Calculated properties

SrSiO3 in C2/c by DFT (r2SCAN) → mean atomic volume 13.8 Å³ per atom
3R-cuprous ferrite by r2SCAN+U+rVV10 → ρ_calc 5.54 g cm⁻³, energy relative to the most stable decomposition products 10 meV per atom; vs experiment: density 5.41 g/cm³ (delafossite)
YZr3N4 in Pm-3m by DFT (r2SCAN) → net magnetic moment μ 0.00 μB per atom
Co4Ga3Sn in R-3m by DFT (r2SCAN) → heat of formation -0.05 eV atom⁻¹
hydrogen chloride phase III by r2SCAN+rVV10 → ρ_calc 1.68 g cm⁻³, energy relative to the most stable decomposition products -526 meV per atom, energy of cohesion 2.46 eV atom⁻¹; vs experiment: density 1.56 g/cm³ (solid, corrected to 0 K)
Mn3AuN in Pm-3m by DFT (r2SCAN) → heat of formation -0.50 eV atom⁻¹
W2Co21B6 in Fm-3m, (100) facet by DFT (r2SCAN) → specific surface energy 3.04 J/m²
HfSbTe in Immm, (010) facet by r2SCAN+rVV10 → work function Φ 4.76 eV
hexagonal Laves phase WBe2, (11-20) facet by DFT (r2SCAN) → work function Φ 4.89 eV
Sm3Co2Ge3 in Cmcm by DFT (PBEsol) → heat of formation -0.71 eV atom⁻¹
SrZnO2 in Pnma by r2SCANh → theoretical E_g 3.67 eV; vs experiment: SrZnO2 (Pnma): band gap 3.95 eV (nanostructure, optical absorption edge)
Cs2CuMnCl6 in I4/mmm by r2SCANh → heat of formation -1.72 eV atom⁻¹